SrH2 (P4/nmm) was studied in HSE06, where its cell volume per atom equals 15.2 A^3/atom. Experiment gives SrH2 (Pnma) a volume of 14.93 Å³/atom (293 K, diffraction).
B2Li2Se5 (Cmcm, no. 63) (temperature: 300) was studied in r2SCAN, where its 4-phonon to total scattering rate ratio for heat-carrying modes (phonon BTE, r2SCAN, 300 K) equals 15 % and its phonon MFP at 50% of cumulative κL at room temperature from the Boltzmann transport equation with r2SCAN equals 19.5 nm.
Within r²SCAN with independent particles and HSE06's gap, F15Hg8O4Sb3 (P-1, no. 2) is found to have an IPA optical dielectric constant of 3.38, a Vd of 12.8, a polarization anisotropy of the absorption onset of 0.33 eV, a theoretical maximum solar cell efficiency for a film 500 nm thick of 2.0 % and an α(589 nm) of 0.00 per μm.
barium aluminum silicide (BaAl2Si2) (I4/mmm, no. 139) was studied in r2SCAN, where its formation enthalpy equals -0.36 eV atom⁻¹.
Li6PoTl (R-3m, no. 166) was studied in PBEsol, where its intrinsic resistivity at 300 K equals 52.2 μΩ-cm.
Fe3PtAl2 (P-3m1) was studied in PBE, where its largest atomic magnetic moment equals 2.55 μB, its magnetic polarization J equals 0.95 T, its absolute DOS spin polarization at EF equals 55 % and its E(lowest non-FM order) − E(FM) equals 20 meV per magnetic atom.
ThScIn2Sn4 (P4/mmm) (element: Sc) was studied in PBEsol, harmonic, where its softest optical mode frequency at q = 0 in GGA-PBEsol (negative if unstable) equals 64 cm^-1, its highest Γ-point phonon frequency without LO-TO splitting (PBEsol) equals 167 cm^-1, its min ωph(q) over cell-doubling q (PBEsol, < 0 if imaginary) equals 33 cm^-1, its GGA-PBEsol frequency of the leading phonon instability (negative, 0 if absent) equals 0 cm^-1, its upper edge of the PBEsol phonon spectrum equals 171 cm^-1 and its PBEsol mean phonon frequency ⟨ω⟩ equals 97 cm^-1.
Within r2SCAN, lithium strontium aluminum hydride (LiSrAlH6) (F-43m, no. 216) is found to have a maximum thickness-extensional electromechanical coupling k_t² of 0.0 %, a piezoelectric charge coefficient d33 along the direction of its maximum of 0.5 pC/N, a largest e33 over all crystal orientations of 0.03 C/m2, a largest thin-film transverse piezoelectric coefficient e31,f of 0.03 C/m2, a maximum piezoelectric voltage constant g33 of 5.5 mV m/N and a largest ratio of the squared effective piezoelectric coefficient e31,f to the absolute permittivity of 0.0 GPa.
potassium gold cadmium antimonide (KAu2Cd3Sb) (P4/nmm, no. 129) was studied in r²SCAN+rVV10, where its theoretical energy band gap equals 0.00 eV.
zinc titanium tungsten oxide (ZnTiWO6) (R3, no. 146) (wavelength: 1064) was studied in crystal optics for second-harmonic generation (r²SCAN's bands, shifted to HSE06's gap), where its spatial walk-off in the optimum phase-matching direction for SHG of 1064 nm light equals 3.1 °, its optical birefringence at 1064 nm equals 0.120 and its shortest wavelength generated by phase-matched frequency doubling equals 438 nm.
Within r2SCAN, potassium actinium oxide (KAcO2) (I41/amd, no. 141) (remark: without LO-TO splitting) is found to have a highest-frequency Γ mode without LO–TO splitting of 382 cm^-1.
Within HSE06, rubidium thallium sulfide (RbTlS2) (I4/mcm, no. 140) is found to have a theoretical minimum direct band gap of 2.37 eV.
lanthanum gold antimonide (LaAuSb2) (P4/nmm, no. 129) (wavelength: 633, thickness: 10) was studied in PBEsol, from the optical spectrum, where its Drude plasma frequency equals 4.37 eV.
cesium magnesium chloride (CsMgCl3) (P63/mmc, no. 194) was studied in time-dependent LDA, where its TDDFT principal electron energy-loss peak position equals 21.3 eV.
Within PBEsol, at 300 K with vibrations, zirconium niobium carbide (Zr2NbC3) (P-3m1, no. 164) is found to have a V(300 K) from PBEsol including phonons of 12.20 A^3/atom.
BrN3Sr2U (P-6m2, no. 187) (temperature: 300) was studied in r2SCAN, where its highest principal lattice thermal conductivity (LTC) at room temperature from an r2SCAN phonon BTE calculation equals 6.86 W m-1 K-1, its mean κ_lat at room temperature with no phonon–isotope scattering (r2SCAN phonon BTE) equals 5.30 W m-1 K-1, its 4-phonon to total scattering rate ratio for heat-carrying modes (phonon BTE, r2SCAN, 300 K) equals 9 % and its phonon MFP at 50% of cumulative κL at room temperature from the Boltzmann transport equation with r2SCAN equals 31.6 nm.
Ge2S2Sb2Se2Te (P-3m1, no. 164) was studied in r²SCAN, of the electrons alone, at long wavelengths, where its refractive index anisotropy (Δn) equals 1.954 and its RI equals 5.322.
HgICl (Pmc21) was studied in r²SCAN+D4, where its cell volume per atom equals 34.1 A^3/atom.
Within r2SCAN, CaIn7Sn (Cmmm) is found to have a formation enthalpy of -0.17 eV atom⁻¹.
MoSi2-type AlAu2 was studied in r2SCAN, where its theoretical density equals 14.23 g/cm3, its decomposition energy ΔEd (compound minus competing phases) equals 14 meV atom⁻¹, its energy of cohesion equals 3.79 eV atom⁻¹ and its density of states at the Fermi level equals 0.22 per eV per atom.
copper platinum oxide (CuPtO2) (Pmmm, no. 47) was studied in r2SCAN, where its theoretical density equals 10.14 g/cm3, its decomposition energy ΔEd (compound minus competing phases) equals 60 meV atom⁻¹, its energy of cohesion equals 4.42 eV atom⁻¹ and its density of states at the Fermi level equals 0.35 per eV per atom.
Within r²SCAN+rVV10, for the best-conducting or the mean polarisation, sodium bromide (NaBr2) (I4/mmm, no. 139) is found to have a photon energy at which the imaginary part of the interband dielectric function reaches 1 (highest-conductivity polarization or polarization average) of 7.87 eV and an energy of the lowest-lying plasmon mode for the most conducting or the mean polarization of 5.00 eV.
Within HSE06 with 33% exact exchange, chalcopyrite CuS2Tl (share: 33) is found to have an energy gap Eg from HSE06 with a mixing parameter of 33% of 0.34 eV.
cesium lanthanum niobium oxide (CsLaNb2O7) (Pmc21, no. 26) was studied in a switching path (energies and Berry phases in r²SCAN), where its intrinsic coercive electric field Ec equals 1.6 MV/cm.